Formula	Space group	Case	Functional	Remark	Result	lab value
ScCu2InO4	C2/m	-	PBEsol+U	-	CBM effective mass 0.47 m_0	-
ordered LuSe0.25S0.75	Pm-3m	-	PBE	-	bulk elastic modulus 97 GPa	-
Cd5MgS5Se	P31m	(10-10) surface, 12.4 Å thick	HSE06@PBE	-	theoretical VBM–CBM gap 2.7 eV	-
low-cristobalite AlPO4	C222_1	-	MACE-MPA-0 (machine-learned potential)	-	G_VRH 30.37 GPa; polycrystalline Young's modulus (Hill) 55.06 GPa; Voigt-Reuss-Hill Poisson ratio ν_VRH -0.094; longitudinal sound speed in the polycrystalline material 5.159 km s⁻¹; polycrystalline transverse sound velocity 3.800 km s⁻¹; Debye temperature from elastic constants 483.2 K	AlPO4 (α-quartz type, P3121): shear modulus = 33.02 GPa (298 K, Hill average from single-crystal constants, ultrasonic pulse), Poisson's ratio = 0.09 (298 K, Hill average from single-crystal constants, ultrasonic pulse), longitudinal speed of sound = 5.29 km/s (298 K, Hill average from single-crystal constants, ultrasonic pulse), transverse speed of sound = 3.55 km/s (298 K, Hill average from single-crystal constants, ultrasonic pulse), Debye temperature = 492.5 K (298 K, from elastic constants, ultrasonic pulse)
SrAgNiAs2	I-4m2	(100) surface, 4.3 Å thick	r2SCAN	doubtful	DOS near E_F (about ±0.2 eV) 0.343 states/eV per atom	-
alpha-quartz GeO2	P3_121	-	BLYP	-	theoretical largest gap near E_F 3.248 eV; theoretical highest occupied to lowest unoccupied eigenvalue gap 3.248 eV	band gap = 6.6 eV (hexagonal, quartz type)
SnSi2Ge3	P3m1	(11-20) surface, hydrogen-terminated film, 4.1 Å thick	r2SCAN	-	centre-to-centre vertical distance between the film's highest and lowest atoms other than hydrogen 2.194 angstrom; shortest distance between non-H atoms 2.380 angstrom	-
Ti3CN2	P-3m1	neutral C vacancy, 24-atom cell	r2SCAN	-	DOS near E_F (about ±0.4 eV) 0.375 states/eV per atom	-
HfTe5	Cmcm	neutral Hf vacancy, 36-atom cell	PBE+D3(BJ)	-	theoretical highest occupied to lowest unoccupied eigenvalue gap 0.000 eV	-
In2SeS	Pmn21	(100) surface, 4.0 Å film	PBEsol	-	E_vac − E_CBM 4.2 eV	-
ordered CdS0.5Se0.5	R3m	neutral vacancy on the selenium sublattice (site 1 of 2), 32-atom cell, chemical potentials of the pure elements	r2SCAN	-	E_f 3.0 eV	-
2H-TaS2	-	sheet, 5-layer slab	PBE+D3(BJ)	-	workfunction 5.9 eV	TaS2 (P63/mmc): work function = 5.6 eV
B2 ScRu	-	(110) surface, 18.2 Å thick	SevenNet-l3i5 (machine-learned potential)	-	surface energy 1.5 J m⁻²	-
B4N3P	R-3m	sheet, 3-layer slab	r2SCAN+D3(BJ)	-	energy of cleavage 0.3 J m⁻²	-
SrC2-I	-	barium substituting for strontium, 1 of 8 replaced	WC	doubtful: it includes the strain energy of another functional's geometry	substitution energy E_sub 0.4 eV	-
AgCrS2	R3m	(11-20) surface, 5.2 Å film	PBE	doubtful: it includes the strain energy of another functional's geometry	surface energy 0.7 J m⁻²	-
MnZn	Pm-3m	(110) surface, 4.2 Å thick	PBE	not the ground state	nearest-neighbor distance averaged over all atoms 2.631 angstrom; film thickness (nucleus to nucleus) 2.696 angstrom; smallest interatomic separation 2.631 angstrom	-
Ba2WTeO8	I-4	-	MACE-MPA-0 (machine-learned potential)	-	G_VRH 24.44 GPa; polycrystalline Young's modulus (Hill) 64.27 GPa; highest phonon frequency at q = 0 for the cell used in the calculation 848.3 1/cm; mixing enthalpy with respect to I41/a BaWO4 and I41/a BaTeO4 3.627 meV atom⁻¹; Voigt-Reuss-Hill Poisson ratio ν_VRH 0.315; longitudinal sound speed in the polycrystalline material 4.031 km s⁻¹	-
In4AlP2As3	Cm	-	PET-OMAD-S (machine-learned potential)	-	Debye temperature from elastic constants 269.2 K	-
wurtzite AlSb	P6_3mc	-	PBEsol	doubtful	one-third of the trace of the high-frequency dielectric tensor 11.69	AlSb (cubic, F-43m): electronic permittivity = 10.2
CaMnSi	P4/nmm	-	PBE	-	lattice constant a 3.937 angstrom; cell length c 7.745 angstrom; D_calc 3.405 g/cm3; nearest-neighbor distance averaged over all atoms 2.600 angstrom; smallest interatomic separation 2.393 angstrom	a = 4.194 Å (300 K, powder X-ray diffraction)
SrPb2Ti3O9	P4mm	V substituting for Ti (site 1 of 3), 16.7% V	PBE	-	lattice constant a 3.844 angstrom; cell length c 13.77 angstrom; average of the 5 shortest interatomic distances from the doping site 1.903 angstrom; volumetric strain based on volume per atom 0.489 %	-
InGe14Si3	P31m	close pair	MACE-MPA-0 (machine-learned potential)	-	pair interaction energy (negative = attractive) -0.070 eV	-
HfNbO4	Pmmn	-	PET-OMat-S (machine-learned potential)	-	mean atomic volume 11 Å^3/atom	-
MoSeTe	R3m	sheet, 2-layer slab	rVV10	doubtful	ionisation energy 5.5 eV	-
SnGe5Si2	P3m1	-	SCAN	-	DOS near E_F (about ±0.4 eV) 0.050 states/eV per atom	-
NbMoN2	Pmm2	C substituting for N (next to 2 Mo and 4 Nb), 6.25% C	r2SCAN	-	DOS near E_F (about ±0.4 eV) 0.354 states/eV per atom	-
FeGa3	P4_2/mnm	(001) surface, 6.5 Å thick	PBEsol	-	maximum atom-resolved spin moment 1.056 Bohr magnetons	-
WTi3C4	R-3m	-	PBE	-	DOS near E_F (about ±0.2 eV) 0.265 states/eV per atom	-
ordered TiSi0.75Ge0.25	Fmmm	-	PET-OMat-S (machine-learned potential)	-	heat of formation -0.5 eV/atom	-
ZrSi2-type HfSi2	-	zirconium substituting for hafnium, 10% Zr substitution	LDA	-	DOS near E_F (about ±0.4 eV) 0.246 states/eV per atom	-
ordered W0.5Mo0.5Te2	P2_1/m	-	LDA	doubtful: it includes the strain energy of another functional's geometry	heat of formation -0.1 eV/atom	-